Compound  Space group  Case  Theory  Remark  Result  experiment
LuBi2O4Cl  P4/mmm, #123  Br incorporated on the Cl sublattice, 1/4 substitution  PBE  -  lattice constant a 3.860 Å; lattice constant c 9.113 Å; mean distance from the doped site to its 20 nearest neighbours 3.645 Å; change in volume per atom 1.048 %  -
α-quartz GeO2  P3121  (0001) surface, 7.6 Å film  PBEsol  -  ionization potential 8.23 eV  -
LaZnSbO  P4/nmm, #129  neutral vacancy on the Zn sublattice, 32-atom simulation cell, with respect to the elemental phases  LDA  doubtful: it includes the strain energy of another functional's geometry  formation energy 0.44 eV  -
2H-WS2  P63/mmc, #194  neutral vacancy on the S sublattice, 24 atoms/cell  r2SCAN+rVV10  -  calculated widest gap near the Fermi level 0.543 eV; calculated gap between filled and empty levels 0.543 eV  undoped WS2 (2H, P63/mmc): band gap 1.35 eV
anti-NiAs-type NbN  -  neutral vacancy on the N sublattice, 36 atoms/cell  PBEsol  -  density of states within about 0.4 eV of the Fermi level 0.288 states/eV per atom  -
AlGa2As3  Cmc21  (010) surface, 10.4 Å film  LDA  -  ionization potential 5.24 eV  -
ZrO2 (100) surface  Pca21, #29  slab thickness = 10.5 Å  PBEsol  -  electron affinity 3.79 eV  ZrO2 (phase not stated): electron affinity 2.5 eV
MgNSe3  R-3  sheet, 1 layer  PBE+D3(BJ)  -  ionization potential 5.43 eV  -
Hf4TiC5  C2/m, #12  -  PBEsol  -  lattice constant a 10.69 Å; lattice constant b 3.230 Å; lattice constant c 7.897 Å; density 11.49 g/cm³; mean distance to the nearest neighbour 2.255 Å; β of the conventional cell 119.5 °  -
Hf3Ge2  P4/mbm, #127  neutral interstitial N atom, 30 atoms/cell  r2SCAN  -  largest shift of a host atom 0.208 Å  -
Nb2CN  Imm2  (100) surface, 9.0 Å film  optB86b-vdW  -  density of states within about 0.2 eV of the Fermi level 0.628 states/eV per atom  -
Al5GaSe3S3  -  2D sheet  r2SCAN  doubtful  ionization potential 6.09 eV  -
LaCo2Ge  R-3m  (11-20) surface, 6.1 Å film  LDA  -  mean distance to the nearest neighbour 2.345 Å; distance between the film's outermost nuclei 4.375 Å; shortest distance between two atoms 2.248 Å  -
Ge4Se3S  -  2D sheet  PBEsol  -  electron affinity 3.50 eV  -
SrSnF4  R-3m, #166  -  PBEsol  -  calculated widest gap near the Fermi level 3.455 eV; calculated gap between filled and empty levels 3.455 eV  -
SnGeSSe  Pmc21, #26  -  PET-OMat-S (machine-learned potential)  -  formation energy -0.35 eV/atom  -
SnPtS2Se2  Pm, #6  -  PBE+D3(BJ)  doubtful: the gap is so narrow that the bands may be inverted  electron effective mass 0.66 m_e  -
SnGe (0001) surface  R-3m, #166  d_slab = 7.1 Å, hydrogen termination  PBEsol  -  surface energy relative to the bulk and H2 molecules 0.414 J/m²  -
Ag3AuIn4N4I4  C2, #5  -  PBE+D3(BJ)  -  volume 24.6 Å³/atom  -
FeNiB2 (110) surface  Amm2, #38  slab thickness = 5.2 Å  PBEsol  -  work function 5.39 eV  -
PdNiGeSi (100) surface  Pmn21, #31  slab thickness = 7.0 Å  PBE  -  mean distance to the nearest neighbour 2.342 Å; distance between the film's outermost nuclei 5.232 Å; shortest distance between two atoms 2.276 Å  -
CdI2-type FeBr2  P-3m1, #164  2D sheet, 1-layer slab  LDA  -  cleavage energy 0.22 J/m2  -
Pd2SiGe  P21, #4  -  PBE  -  formation energy -0.37 eV/atom  -
VMoN2  P-3m1, #164  neutral Mo on the vanadium site, 36 atoms/cell  PBEsol  -  mean outward shift of the defect site's first shell of neighbours 0.047 Å; largest shift of a host atom 0.048 Å  -
Ti2CSn MAX phase  -  neutral interstitial H atom, 32 atoms/cell  AM05  -  density of states within about 0.4 eV of the Fermi level 0.471 states/eV per atom  -
LiNO2 (100) surface  Imm2, #44  slab thickness = 9.9 Å  HSE06@PBE  -  electron affinity 3.11 eV  -
AuI  P42/ncm, #138  2D sheet, 2-layer stack  HSEsol  -  ionization potential 5.54 eV  -
CoNi3Si4  Pm, #6  Fe incorporated on the Co sublattice, (100) biaxial strain ε_∥ = +2% (ordered-cell indexing), 1 of 4 sublattice sites  LDA  doubtful: it includes the strain energy of another functional's geometry  substitution energy 0.29 eV  -
Cu  Fm-3m  -  PBE  -  density of states within about 0.2 eV of the Fermi level 0.306 states/eV per atom; mean Fermi velocity 10.86 10⁵ m/s  -
WMo3S2Se6  P3m1, #156  neutral native Se interstitial, 36-atom simulation cell, with respect to the elemental phases  optB86b-vdW  doubtful: it includes the strain energy of another functional's geometry  formation energy 2.98 eV  -
B1 ZrN  -  -  vdW-DF-C09  -  density of states within about 0.4 eV of the Fermi level 0.319 states/eV per atom  -
WTiO4 (100) surface  Imm2, #44  slab thickness = 8.0 Å  PBE  -  calculated band gap 0.00 eV  -